KNiCrF6 in F-43m by r2SCAN+U → density ρ 3.63 g cm⁻³, energy relative to competing phases 18 meV per atom
Mg6Ni7Al16 in Fm-3m by DFT-r2SCAN → E_form -0.4 eV per atom
LiAlSi2O6 in C2/c, no spin by DFT-r2SCAN → K0 147 GPa [lab value: LiAlSi2O6 (C2/c): bulk modulus 145 GPa (resonant ultrasound spectroscopy)]
NaLi2BN2 in P-421m by DFT-r2SCAN → calculated electronic band gap 2.9 eV
MnTiF7 in C2/c by r2SCAN+U → E_form -3.2 eV per atom
Ag2CdO2 in P41212 by DFT-r2SCAN → density ρ 7.37 g cm⁻³, energy relative to competing phases 20 meV per atom, cohesive energy per atom 3.07 eV per atom
ThMnGe in P4/nmm by DFT-r2SCAN → E_form -0.6 eV per atom
Co2NiB in Pnma by DFT-r2SCAN → E_form -0.1 eV per atom
Ni3V3S8 in Cm, double counting: fixed, kelvin: 600 by PBEsol+DMFT at 600 K with a fixed double counting, paramagnetic → energy gap from paramagnetic DMFT 0.0 eV, DMFT mass renormalization 1.9, γ_DMFT per f.u. 50.3 mJ/(mol K²), maximum persistent local magnetic moment along one axis in the paramagnetic state (DMFT) 1.0 μB, largest instantaneous local magnetic moment along one axis from DMFT 2.05 μB
φ-AgIn2 in I4/mcm by DFT-r2SCAN → mean atomic volume 22 Å^3/atom [lab value: volume 22.17 Å³/atom (diffraction)]
Cs2BeMn2Se4 in P42/nnm by DFT-r2SCAN → density ρ 4.46 g cm⁻³, energy relative to competing phases 27 meV per atom, cohesive energy per atom 3.59 eV per atom
manganous oxide (MnO) in Pbca by PBE+U → E_form -2.0 eV per atom [lab value: MnO (manganosite, Fm-3m): formation enthalpy -92 kcal/mol (298 K)]
CdSbS2Cl in Pnma by DFT-r2SCAN → mean atomic volume 24 Å^3/atom [lab value: volume 23.80 Å³/atom (293 K, diffraction)]
Fe2ScNbO6 in P1 by r2SCAN+U → density ρ 5.06 g cm⁻³, energy relative to competing phases 22 meV per atom
Li3Si in Cmmm by DFT-PBE → energy relative to competing phases 40 meV per atom
Na2Ni3Se4 in Fddd by r2SCAN+rVV10 → magnetic moment per atom 0.0 μ_B/atom
cubic perovskite SrCoO3 in Pm-3m by r2SCAN+U → E_form -1.9 eV per atom
GdPt6Pb in Fm-3m by DFT-r2SCAN → mean atomic volume 17 Å^3/atom
AgNiF6 in P-1 by r2SCAN+U → maximum local magnetic moment 1.04 μB, magnetisation μ0M 0.00 T, min(E_non-FM) − EFM -28 meV per magnetic atom
(PBr4)(IBr2) in P-421m by r2SCAN+D4 → E_form -0.3 eV per atom
SrPt2Si in Cmcm by DFT-PBE → density ρ 10.07 g cm⁻³, energy relative to competing phases 52 meV per atom
Li5PSe in R3m by DFT-r2SCAN → magnetic moment per atom 0.0 μ_B/atom
Ba2VSi2O7Te in Pba2 by r2SCAN+U → E_form -2.8 eV per atom
Ra4SrUO8 in P-1 by DFT-r2SCAN → mean atomic volume 20 Å^3/atom
FeGe2 in I4/mcm by DFT-r2SCAN → K0 118 GPa
Hf2S in P63/mmc by HSE06+D3 → magnetic moment per atom 0.0 μ_B/atom
RbBaGaBi2 in Cmc21 by DFT-r2SCAN → density ρ 5.75 g cm⁻³, energy relative to competing phases 24 meV per atom, cohesive energy per atom 2.68 eV per atom, DOS at the Fermi level 0.06 per eV per atom
ScFe2Ge2 in Pbcm by DFT-PBE → density ρ 6.98 g cm⁻³, energy relative to competing phases -34 meV per atom, cohesive energy per atom 4.74 eV per atom
lutetium orthoborate (LuBO3) in Pnma by DFT-PBE → mean atomic volume 12 Å^3/atom [lab value: LuBO3 (R-3c): volume 11.31 Å³/atom (diffraction)]
CsAl2F6 in R-3m by DFT-r2SCAN → calculated electronic band gap 4.2 eV
BaRh2Pb3 in P6/mmm by DFT-r2SCAN → magnetic moment per atom 0.0 μ_B/atom
Pb2ThXeO4 in P4/mmm by r2SCAN+rVV10 → K0 31 GPa